DFT results

Task: estimate the PBE result for alpha-MoB2 in P6/mmm (at 10 GPa).
Answer: V/N 8.5 Å³/atom
Experimentally, MoB2 (P6/mmm) at ambient pressure has a volume of 8.14 Å³/atom (diffraction).

Q: What does PBE give for CsCl-type RhY?
A: The V/N is 20.3 Å³/atom.
Experiment gives it a volume of 19.77 Å³/atom (diffraction).

Q: What does PBEsol give for tetragonal LiBO2 (-0.75% biaxial strain in the (001) plane)?
A: The strain perpendicular to the (001) plane is 0.862 %.

Q: What does PBE give for Zr2NbB6 in R-3m, no. 166?
A: The V/N is 9.9 Å³/atom.

Q: What does GW (G0W0 from PBE) give for Ruddlesden-Popper Sr2TiO4 in I4/mmm (-2% biaxial strain in the (001) plane)?
A: The theoretical energy band gap is 4.01 eV.
Experimentally, unstrained Sr2TiO4 (I4/mmm) has a band gap of 3.52 eV (powder, 295 K, diffuse reflectance).

Q: What does PBEsol give for NaYSe2 in R-3m, no. 166?
A: The elastic constant C33 is 58.20 GPa, the elastic constant C44 is 23.36 GPa, the polycrystalline Poisson's ratio ν (Hill average) is 0.236, the longitudinal sound velocity vl (polycrystalline) is 4.131 km/s, the vt (polycrystal) is 2.429 km/s and the Debye temperature derived from elastic moduli is 274.2 K.

Task: estimate the HSE06@PBE result for rutile SnO2 in P42/mnm (+3% biaxial strain in the (001) plane).
Answer: theoretical smallest direct gap 2.463 eV
Experimentally, unstrained SnO2 (P42/mnm) has a band gap of 3.6 eV (bulk).

Task: estimate the PBEsol result for hexagonal CdS.
Answer: frequency of the lowest Γ-point optical mode (negative values denote imaginary frequencies) 44.09 1/cm, orientation-averaged phonon thermal conductivity at 300 K 14.11 W/(m K), basal-plane (⊥ c) lattice thermal conductivity at T = 300 K 13.92 W/(m K), c-axis κ_lat at 300 K 14.47 W/(m K) and κl,avg (300 K, no isotope scattering) 14.86 W/(m K)
Experimentally, it has a thermal conductivity of 20 W/(m K) (300 K, approximate), a thermal conductivity of 14 W/(m K) (greenockite, in the basal plane) and a thermal conductivity of 0.2 W/(cm K) (wurtzite, along c).

Q: What does LDA give for Au in Fm-3m (+2% biaxial strain in the (001) plane)?
A: The density of states within about 0.2 eV of the Fermi energy is 0.286 states/eV per atom, the mean Fermi speed is 13.39 10⁵ m/s, the intraband plasma frequency ωp (isotropic average) is 8.902 eV, the in-plane Drude plasma frequency is 8.909 eV, the Drude plasma energy ħω_p along the c axis is 8.888 eV and the product of resistivity and electron mean free path, averaged over directions is 8.377 10⁻¹⁶ Ω m².
Experimentally, unstrained Au (Fm-3m) has a plasma energy of 9.03 eV, a plasma energy of 9.03 eV (Drude fit by eye to infrared optical constants) and a plasma energy of 9 eV.

Task: estimate the PBEsol result for RbAg3Cl4 in Pm-3m, no. 221.
Answer: E_f -0.68 eV per atom

Q: What does PBEsol give for CaCu5 in P6/mmm, no. 191?
A: The V/N is 14.5 Å³/atom.

Task: estimate the PBEsol result for HfRuN in P3m1.
Answer: Debye temperature derived from elastic moduli 331.3 K